Calculated properties

cubic lanthanum copper antimonide (La3Cu3Sb4) (I-43d) ((110) in-plane biaxial strain of -1.5%) was studied in HSE, where its threshold energy for strong absorption (10 per micrometer) equals 1.391 eV, its reflectance R at λ = 589 nm equals 53.50 %, its refractive index at 589 nm equals 4.548, its absorption index k at 589 nm equals 2.888, its refractive index at 193 nm equals 1.241 and its absorption index k at 193 nm equals 2.340. Within r²SCAN, TiW2CrN4 (P3m1) (P3m1 order with 14% unlike pairs) is found to have an electronic DOS in a window of about ±0.4 eV centered on the Fermi energy of 0.522 states/eV per atom and an energy per atom referenced to the P3m1-ordered phase with 9% unlike pairs of -42.29 meV/atom. Within HSE06+D3(BJ), triclinic C8H8O2Te2 (P-1) (pressurized to 1.5 GPa) is found to have a cell volume per atom of 10.4 Å3/atom. Within SCAN0, HfS3 (P21/m) is found to have a calculated minimum vertical band gap of 2.898 eV. Experiment gives HfS3 (monoclinic ZrSe3-type, P21/m) a smallest direct gap of 2.3 eV (nanostructure, UV-vis-NIR absorption). Within GGA-PBEsol, triclinic Co3Ge3NiSiTi2 (P1) (+2% strain along [100], no Poisson relaxation) is found to have an electronic DOS in a window of about ±0.2 eV centered on the Fermi energy of 0.790 states/eV per atom, a ΔE vs. the undeformed cell of 4.500 meV/atom and a uniaxial stress σ (positive in tension) of 5.158 GPa. Within r²SCAN, monoclinic Pb7S6Se2Sn (C2/m) is found to have an E_f of -0.64 eV per atom. Within MACE-MPA-0 (machine-learned potential), ScF3 (Pm-3m) (-3% uniaxial strain along [110]) is found to have a ΔE vs. the undeformed cell of 3.252 meV/atom and a uniaxial stress σ (positive in tension) of -2.006 GPa. monoclinic S (P21/c) ((010) in-plane biaxial strain of +1%) was studied in r2SCAN+D3(BJ), where its calculated energy band gap equals 2.53 eV. In the lab, unstrained S (orthorhombic, Fddd) shows a band gap of 2.6 eV.